Simulation summary

hybrid DFT (HSE06) run on chalcopyrite copper gallium sulfide, Au(Ga) center, 1-in-8 replacement (remark: doubtful: the run may have ended in a false, metastable or unconverged electronic or spin state) finished: calculated widest gap in the density of states around EF = 1.697 eV, calculated highest occupied to lowest unoccupied eigenvalue gap = 0.000 eV, cell spin magnetic moment = 0.000 Bohr magnetons, highest spin magnetic moment among all atomic sites = 0.000 Bohr magnetons [experiment: undoped CuGaS2 (chalcopyrite, I-42d): band gap 2.43 eV]
v2-sregTM run on Al₂GaPAs₂ [Immm] finished: DOS near EF (about ±0.2 eV) = 0.399 states/eV per atom
DFT-PBEsol run on ZrNaRb₂OF₅ [I4mm], (100) facet, film thickness 12.3 Å finished: electron affinity = 1.75 eV
HSE03 run on Au₃Ni [P4/mmm], (110) facet, film thickness 6.1 Å finished: work function = 5.18 eV
SOGGA run on Rb3AuI2 [I4/mmm], (100) surface, 5.1 Å film finished: valence band maximum below the vacuum level = 4.99 eV
DFT (r2SCAN) run on Pt₃Se₄ [I4₁/amd], Cu(Pt) center (6-fold site), 1-in-12 replacement (remark: doubtful: it includes the strain energy of another functional's geometry) finished: energy of substitution = 0.69 eV
r2SCAN+SOC run on scandium digermanide [Cmcm], (001) facet, film thickness 9.4 Å (remark: doubtful: it includes the strain energy of another functional's geometry) finished: surface formation energy = 1.19 J/m2
vdW-DF3-opt1 run on Pt2Si [P31m] finished: DOS near EF (about ±0.4 eV) = 0.215 states/eV per atom
HISS run on CoC₄N₂H₄Cl₂, Si(C) center in a sheet, 1-in-8 replacement (remark: doubtful: the run may have ended in a false, metastable or unconverged electronic or spin state) finished: calculated widest gap in the density of states around EF = 2.712 eV, calculated highest occupied to lowest unoccupied eigenvalue gap = 2.712 eV, cell spin magnetic moment = 4 Bohr magnetons, highest spin magnetic moment among all atomic sites = 2.696 Bohr magnetons
PET-OMat-S (machine-learned potential) run on Co2Pt3Ni2 [R3m] finished: elastic constant C44 = 65.66 GPa, Poisson's ratio (Voigt–Reuss–Hill average) = 0.319
hybrid DFT (HSE06) run on Ga₃PdRh₂Sc₃ [P6̄2m], (101̄0) facet, film thickness 18.6 Å (remark: doubtful: it includes the strain energy of another functional's geometry) finished: surface formation energy = 1.77 J/m2
DFT (r2SCAN) run on strontium hafnate [Cmcm], Na(Sr) center (8-fold site), 1-in-8 replacement finished: energy of substitution = 5.17 eV
r2SCAN+SOC run on ZnMgHgBe₃Te₆ [Cm] (remark: doubtful: it includes the strain energy of another functional's geometry) finished: ΔEf = -0.45 eV atom⁻¹
DFT-PBEsol run on VTiO₃ [P2₁/m], (100) facet, film thickness 9.1 Å (remark: doubtful) finished: work function = 4.54 eV
DFT (r2SCAN) run on Sc₂As [P4/nmm], (001) facet, film thickness 7.4 Å finished: calculated VBM–CBM gap = 0.00 eV
hybrid DFT (HSE06) run on Ir₂B₃ [P6₃/mmc], (101̄0) facet, film thickness 10.7 Å finished: work function = 5.28 eV
SOGGA run on Ti3Fe8Pt [P3m1], neutral Fe vacancy (site 2 of 4), 36-atom cell, from the pure elements (remark: doubtful: it includes the strain energy of another functional's geometry) finished: defect formation energy = 1.91 eV
DFT (r2SCAN) run on AgRhF₆ [R3̄], Au(Ag) center, 1-in-4 replacement finished: highest spin magnetic moment among all atomic sites = 0.870 Bohr magnetons
DFT (LDA) run on TiRh2Sn [I4/mmm], Mn substituting for Ti, 1 in 8 finished: DOS near EF (about ±0.4 eV) = 0.613 states/eV per atom, spin polarization around the Fermi energy = 4.04 %, cell spin magnetic moment = 4.374 Bohr magnetons, highest spin magnetic moment among all atomic sites = 3.572 Bohr magnetons
HSE12s run on Ca2Ag4Al5 [Fmmm] finished: DOS near EF (about ±0.4 eV) = 0.280 states/eV per atom
DFT-PBEsol run on A15 IrNb₃, Cu(Nb) center, 1-in-24 replacement finished: DOS near EF (about ±0.4 eV) = 0.758 states/eV per atom
rMS-RPBEl run on AgPtF₄ [Fmmm], Cd(Ag) center, 1-in-4 replacement finished: DOS near EF (about ±0.4 eV) = 0.912 states/eV per atom
r2SCAN+D3(BJ) run on magnesium hafnate [R3̄], neutral V(Hf) center, 40 atoms per supercell, pure elements as reference finished: defect formation energy = 16.59 eV
PET-OMat-S (machine-learned potential) run on TaTiGe [I4/mmm], (001) facet, film thickness 14.1 Å finished: surface formation energy = 1.20 J/m2
DFT-PBEsol run on WSi₃C₄ [Cm], (010) facet, film thickness 4.6 Å (remark: doubtful: the gap is so narrow that the bands may be crossed or inverted) finished: calculated smallest direct gap = 0.147 eV
DFT-PBEsol run on Au₃Ir₂Hf₃ [P6̄2m] (remark: doubtful) finished: DOS near EF (about ±0.4 eV) = 0.497 states/eV per atom
PBE0-1/3 run on La3CuSiS7 [P63], Bi substituting for Si, 1 in 4 (remark: doubtful) finished: calculated widest gap in the density of states around EF = 1.942 eV
HISS run on AlAg₄ [I4/m], (110) facet, film thickness 9.0 Å finished: calculated VBM–CBM gap = 0.00 eV
DFT-PBEsol run on TiWO₄ [P2₁], (001) facet, film thickness 10.1 Å finished: surface formation energy = 1.64 J/m2
HISS run on MnFeAl2 [I-4m2] finished: DOS near EF (about ±0.2 eV) = 0.292 states/eV per atom, spin polarization around the Fermi energy = -18.71 %, highest spin magnetic moment among all atomic sites = 3.691 Bohr magnetons
mBEEF run on Ni₂PdFe₂Mn, (110)-cut slab, ≈7 Å thick, Mn → Pt substitution at the outermost Mn sites finished: work function = 4.78 eV
hybrid DFT (HSE06) run on RuGaF6 [R-3] finished: calculated highest occupied to lowest unoccupied eigenvalue gap = 2.799 eV, highest spin magnetic moment among all atomic sites = 0.749 Bohr magnetons